How well do first-principles methods describe Ca4PtO6 (R-3c)?

Volume
- calculated, r2SCAN+rVV10: 12.62 Å³/atom
- calculated, SevenNet-l3i5 (machine-learned potential): 13.22 Å³/atom
- calculated, GGA-PBE: 13.21 Å³/atom
- calculated, r²SCAN: 12.77 Å³/atom
- calculated, GGA-PBEsol: 12.62 Å³/atom
- lab: 12.87 Å³/atom (296 K, diffraction)

Lattice constant a
- calculated, GGA-PBEsol: 9.279 Å
- lab: 9.332 Å (K4CdCl6 type)

Lattice constant c
- calculated, GGA-PBEsol: 11.18 Å
- lab: 11.264 Å (296 K, diffraction)